Calculated properties

Formula  Symmetry  System  Functional  Remark  Result  lab value
D022 niobium trialuminide  #139  (110) plane strained biaxially by -0.8%  PBEsol  without LO-TO splitting  highest-frequency Γ mode without LO–TO splitting 374 cm^-1  -
Ga2AlK3O6  #12  -  r2SCAN  -  me* 0.37 m_e  -
Cu3AsS4  #215  ε_[110] = +2%, uniaxial  HISS  doubtful  calculated Eg^dir 1.428 eV  unstrained Cu3AsS4 (Pmn21): smallest direct gap = 1.44 eV (optical and photocurrent spectra)
Mg3PCl3  #221  -  TASK  -  calculated Eg^dir 4.493 eV  -
MgH4O2Br2  #12  constrained to the MgH4O2I2 lattice  LDA  -  ε∞ (isotropic average) 2.451; static refractive index n(0) averaged over directions 1.566  -
AlB2N3  #44  at a pressure of 6 GPa  rSCAN  -  calculated band gap 3.7 eV  -
Bi2AlBaLi  #119  -  PET-OMat-S (machine-learned potential)  -  softest optical mode frequency at q = 0 (negative if unstable) 52.35 cm^-1  -
Bi4TeSe5  #8  -  r2SCAN+D3(BJ)  -  V/N 30 Å³/atom  -
ZnLiAsO4  #82  -  PBEsol  -  hole conductivity effective mass (directional harmonic mean) 3.094 m_e; modulus of rigidity (Hill average) 22.05 GPa; E_VRH 58.64 GPa; c11 75.77 GPa; c12 39.80 GPa  -
SnZnMg4  #123  -  r2SCAN  -  calculated band gap 0.0 eV  -
FeNb5  #65  -  PBEsol  -  density of states within about 0.2 eV of the Fermi energy 0.747 states/eV per atom; modulus of rigidity (Hill average) 67.23 GPa; E_VRH 181.2 GPa; ν_VRH 0.347; longitudinal wave velocity of the polycrystalline aggregate 5.689 km/s; S-wave velocity of the polycrystalline material 2.750 km/s  -
MoTi  #38  -  r2SCAN+rVV10+SOC  -  V/N 16 Å³/atom  -
Mg4CsAs3  #123  -  r2SCAN  -  a 4.474 Å; unit cell dimension c 10.82 Å; mass density 3.487 g/cm3; mean nearest-neighbour distance 2.799 Å  -
Ta4TiC2N3  P3m1  -  r2SCAN  -  V/N 11 Å³/atom  -
ZnTi2Ge3  #38  (100) plane strained biaxially by +2%  r2SCAN  -  V/N 16 Å³/atom  -
Cu3SrBaO5  #38  -  r2SCAN  -  a 3.667 Å; b-axis length 3.959 Å; unit cell dimension c 19.40 Å; mass density 5.844 g/cm3; mean nearest-neighbour distance 2.055 Å; minimum distance from O to its nearest neighbors 1.858 Å  -
PdCo2FeN  #123  -  r2SCAN  -  V/N 11 Å³/atom  -
Co4Lu2GdLaSi4  #44  -  MACE-MPA-0 (machine-learned potential)  -  formation energy -0.7 eV atom⁻¹  -
CoRuTa  #194  ε_[0001] = -1.5%, uniaxial  HSE06  -  calculated band gap 0.0 eV  -
TaScP  #129  -  r2SCAN  -  ρ0λ along c 28.33 10⁻¹⁶ Ω m²  -
HgCd3S3Te  R3m  -  SevenNet-l3i5 (machine-learned potential)  -  bulk modulus B 46 GPa  -
FeLiF4  #65  ε_[100] = -0.8%, uniaxial  r2SCAN  -  calculated band gap 2.0 eV  -
Ga2AlZn3Y6  #71  ε_[001] = +2.4%, uniaxial  HISS  -  calculated band gap 0.0 eV  -
CsLaIn2I6  R3  -  LDA (VWN)  -  calculated band gap 2.0 eV  -